Computed values

According to rigid-ion Morse (force field), Mg3ZnO4 (space group C2/m) has a volume of 9.4 Å³/atom.
At the r2SCAN0 level, La3Tl3S3TeSe2 (space group Cm) shows a volume of 31.9 Å³/atom.
At the r2SCAN+rVV10 level, HfWSe2Te2 (space group P-6m2) shows a volume of 24.9 Å³/atom.
According to vdW-DF3-opt2, BaAu3In (space group I4mm) has a volume of 25.5 Å³/atom.
According to LDA+U, NaInTiF6 (space group P312) (remark: doubtful: it relaxed to a cell whose proportions differ from the given one's by over 8%) has a volume of 15.6 Å³/atom.
At the PBEsol level, BaMgGa (space group P4/nmm) shows a volume of 29.4 Å³/atom.
In experiments on ZnAs2 (P21/c), the volume is 23.29 Å³/atom (diffraction). At the HSEsol+SOC level, ZnAs2 (space group Pna21) shows a volume of 22.9 Å³/atom.
At the optB88-vdW level, Sn2ZrS3Te3 (space group P3m1) shows a volume of 28.4 Å³/atom.
In experiments on BiInO3 (Pna21), the volume is 13.99 Å³/atom (diffraction). According to PBEsol, BiInO3 (space group R3c) has a volume of 14.3 Å³/atom.
At the PET-OMat-S (machine-learned potential) level, WSiGe (space group P3212) shows a volume of 14.5 Å³/atom.
According to r2SCAN, Mg6Al2N (space group Fm-3m) has a volume of 18.1 Å³/atom.
As measured, RbCO3 (P21/c) has a volume of 15.37 Å³/atom (diffraction). At the SevenNet-l3i5 (machine-learned potential) level, RbCO3 (space group R-3c) shows a volume of 21.4 Å³/atom.
According to r2SCAN, NaLuO2 (space group I41/amd) has a volume of 12.8 Å³/atom.
According to PBEsol, Au2GeO3 (space group Cc) has a volume of 15.0 Å³/atom.
At the PBEsol level, PbSn (space group Pmma) shows a volume of 38.0 Å³/atom.
According to r2SCAN, Mg3GeO (space group Imma) has a volume of 14.8 Å³/atom.